## ScLuAl2O6 (P21/c, no. 14)
HSE03 results
computed band gap: 4.50 eV

## α-zirconium, at 2 GPa
DFT (LDA) results
remark: doubtful
mean Fermi velocity: 3.580 10⁵ m/s

## ordered KTa0.5Nb0.5O3 (P4mm, no. 99), -1% (001) biaxial strain
DFT-r2SCAN results
volume: 12.7 Å³/atom

## LaMnGa2 (P4/mmm, no. 123), +2.4% (001) biaxial strain
DFT-PBEsol results
density of states within about 0.2 eV of the Fermi level: 0.812 states/eV per atom
spin polarisation near the Fermi level: -29.93 %
largest spin moment on one atom: 3.160 μB
energy relative to the unstrained cell: 7.474 meV/atom
mean in-plane stress, positive in tension: 2.729 GPa

## ZrTi2PtSi4 (Pm, no. 6)
PET-OMat-S (machine-learned potential) results
volume: 15.8 Å³/atom

## germanium dioxide (C2/m, no. 12), using the TiO2 cell parameters
SevenNet-l3i5 (machine-learned potential) results
bulk modulus: 45 GPa
experimental value: unstrained GeO2 (rutile structure, P42/mnm): bulk modulus 257.6 GPa (298 K, adiabatic)

## Li4SnO4 (I4/m)
DFT-PBE results
computed smallest direct gap: 1.591 eV

## cubic zirconium nitride, at 4 GPa
DFT-PBE results
volume: 12.0 Å³/atom
experimental value: ZrN (Fm-3m) at ambient pressure: volume 11.99 Å³/atom (diffraction)

## ruthenium monosilicide (F-43m, no. 216)
DFT-r2SCAN results
energy of formation: 0.26 eV/atom
experimental value: RuSi (phase not stated): formation enthalpy -67 kJ/mol (298 K)

## In3GaO6 (R3), -1.5% biaxial strain in the (0001) plane
DFT-PBEsol results
volume: 11.7 Å³/atom

## RbSn2AsBr2 (P-6m2, no. 187)
rev-vdW-DF2 results
remark: without LO-TO splitting
top optical phonon: 156 cm-1

## strontium hafnate (P4/mbm, no. 127)
LAK results
remark: doubtful: it includes the strain energy of another functional's geometry
energy of formation: -3.75 eV/atom
experimental value: SrHfO3 (monoclinic): formation enthalpy -1783.6 kJ/mol (298 K)

## VSn2S4Se2 (P3m1, no. 156)
optB86b-vdW results
density of states within about 0.2 eV of the Fermi level: 0.306 states/eV per atom
spin polarisation near the Fermi level: 80.07 %
largest spin moment on one atom: 1.186 μB

## TiBiAl2O6 (R3), +4.5% shear strain between [11-20] and [1-100]
DFT-PBEsol results
mean distance to the nearest neighbour: 1.932 Å
shortest distance from Bi to its first shell of neighbours: 2.275 Å
longest distance from Bi to its first shell of neighbours: 2.537 Å

## hexagonal WO3 (P6/mmm)
r²SCAN+rVV10 results
computed smallest direct gap: 1.738 eV
experimental value: WO3 (P21/c): smallest direct gap 3.5 eV (direct optical gap, photoelectrochemical)

## KWO3 (Pm-3m, no. 221)
DFT-r2SCAN results
density of states within about 0.2 eV of the Fermi level: 0.202 states/eV per atom

## ordered Sn0.25Ge0.5Si0.25O2 (C2/m, no. 12)
rigid-ion Morse (force field) results
remark: without LO-TO splitting
top optical phonon: 961 cm-1

## CoNiSi4 (P4/mmm), at 1.5 GPa
DFT-r2SCAN results
density of states within about 0.2 eV of the Fermi level: 0.171 states/eV per atom

## ordered In0.4Al0.6As (C2, no. 5)
SevenNet-l3i5+D3(BJ) (machine-learned potential) results
energy of formation: -0.33 eV/atom

## GaB7N8 (Imm2, no. 44), at 0.5 GPa
rev-vdW-DF2 results
computed band gap: 1.00 eV

## CeOTe (P3m1, no. 156), -0.8% (11-20) biaxial strain
DFT-PBE results
net moment: 0.02 μB/atom

## In2AlP3 (P3m1, no. 156)
PET-MAD-S 1.6+D3(BJ) (machine-learned potential) results
remark: without LO-TO splitting
top optical phonon: 436 cm-1

## YTiS3 (Pm-3m, no. 221)
PET-OMat-S (machine-learned potential) results
volume: 20.4 Å³/atom

## In3GaAl3P7 (R3m, no. 160)
MACE-MPA-0 (machine-learned potential) results
bulk modulus: 80 GPa

## GeSi2N4 (I-42d)
HSE06@PBE results
computed smallest direct gap: 4.737 eV

## PtPdNi2Si4 (Pm, no. 6), -1.6% (001) biaxial strain
DFT (LDA) results
density of states within about 0.2 eV of the Fermi level: 0.264 states/eV per atom
energy relative to the unstrained cell: 6.605 meV/atom
mean in-plane stress, positive in tension: -5.113 GPa

## SnSi2O6 (C2, no. 5), at 1.5 GPa
DFT-PBEsol results
computed smallest direct gap: 3.586 eV

## LaMnSi (P4/nmm, no. 129), FM
DFT (LDA) results
computed band gap: 0.00 eV

## H2TeO4 (P212121), -2.25% biaxial strain in the (001) plane, other dimensions held
PBE0@PBE results
computed smallest direct gap: 4.380 eV

## scandium aluminate (R32, no. 155)
DFT (LDA) results
static permittivity: 15.3

## stannite copper cadmium germanium selenide (I-42m, no. 121), -2.4% (001) biaxial strain
DFT (LDA) results
energy relative to the unstrained cell: 6.476 meV/atom
mean in-plane stress, positive in tension: -1.988 GPa

## Ni3Cu3Sn2 (Pm, no. 6)
DFT-PBEsol results
density of states within about 0.2 eV of the Fermi level: 0.500 states/eV per atom